Simulation summary

triclinic CoPdPt₂ (P1̄)
functional: r²SCAN
computed band gap: 0.00 eV

K2TiH6 (P-62m), on the lattice of K2HfH6
functional: HSE
computed band gap: 3.74 eV

tetragonal HfSe₄Sr₂ (I4/mmm), with the lattice vectors of Ba₂HfSe₄
functional: GGA-PBEsol
computed band gap: 0.32 eV

trigonal MgTe (P3̄m1)
functional: PBE0
computed band gap: 3.34 eV
measured: MgTe (phase not stated): band gap 3.6 eV

C49 Si₂Ti (Cmcm)
functional: r²SCAN+D3(BJ)
computed band gap: 0.00 eV
measured: band gap 0 eV (C49, metallic, no gap)

wurtzite-stannite Cu₂MgS₄Si, -1.2% (010) biaxial strain
functional: sX-LDA
computed band gap: 3.09 eV
measured: unstrained Cu2MgS4Si (Pmn21): optical gap 3.2 eV (at an unstated temperature, by diffuse reflectance)

Ga2TaNbO8 (Cm)
functional: HSE
computed band gap: 5.25 eV

trigonal CuIn₂Pt₃ (P3̄m1), with the lattice vectors of Pt₃Ag₂Cu
functional: GGA-PBEsol
computed band gap: 0.00 eV

TaW2MoSi8 (Cmmm)
functional: HSE
computed band gap: 0.00 eV

hexagonal BiSbSc₂ (P6₃/mmc), ε_biax = +1.5% in the (0001) plane, all other strains zero
functional: BEEF-vdW
computed band gap: 0.00 eV

trigonal AsGa₃Sb₂ (P3m1), pressurized to 8 GPa
functional: GGA-PBEsol
computed band gap: 0.00 eV

orthorhombic GaTe₃Y (Cmc2₁)
functional: rVV10
computed band gap: 0.29 eV

Li2HfIn3 (P4/mmm)
functional: HISS
computed band gap: 0.00 eV

CsCd2GaSe4 (I-42m)
functional: HSE
computed band gap: 1.11 eV

monoclinic Ba₂LaO₆Ta (C2/m)
functional: vdW-DF2
computed band gap: 3.47 eV

Ta5As2P3 (P-6m2)
functional: N12
computed band gap: 0.00 eV

Ca2Co2Ge2C (C2/m)
functional: r²SCAN
computed band gap: 0.00 eV

orthorhombic O₄PtRu (Cmmm), ε_biax = +2.4% in the (001) plane, all other strains zero
functional: PBEsol+DMFT
computed band gap: 0.00 eV

cubic NiPtScSn (F4̄3m)
functional: WC
computed band gap: 0.00 eV

monoclinic Ge₂Pt₂STe (P2₁), pressurized to 10 GPa
functional: GGA-PBEsol
computed band gap: 0.39 eV

SrPbCl4 (R-3m), 2 + 2 superlattice
functional: HSE
computed band gap: 4.99 eV

InP
functional: TPSS
computed band gap: 0.60 eV
measured: band gap 1.42 eV

hexagonal Co₉Ir₂Ni (P6̄2m)
functional: GGA-PBEsol
computed band gap: 0.00 eV

orthorhombic AlAs₃In₃P (Pmm2)
functional: HSE
computed band gap: 1.03 eV

trigonal F₆Na₂Zr (P3̄1m)
functional: HSE
computed band gap: 9.33 eV

orthorhombic B₄Nb₃ (Immm)
functional: r²SCAN-L
computed band gap: 0.00 eV
measured: band gap 0 eV (metallic, no gap)

rhombohedral BiNbO₆Sn₂ (R3)
functional: r²SCAN+rVV10
computed band gap: 2.05 eV

hexagonal Al₃Nb₂Ru (P6₃/mmc)
functional: rev-vdW-DF2
computed band gap: 0.00 eV

rhombohedral S₂V (R3̄m), +1.6% (0001) biaxial strain
functional: r²SCAN+rVV10
computed band gap: 0.00 eV

orthorhombic InN₄Sc₂Y (Pmm2), ε_biax = +2% in the (010) plane, all other strains zero
functional: optPBE-vdW
computed band gap: 0.72 eV

rhombohedral Cl₂InK (R3̄m)
functional: GGA-PBEsol
computed band gap: 1.14 eV

orthorhombic AgAuTi₄ (Cmmm)
functional: r²SCAN
computed band gap: 0.00 eV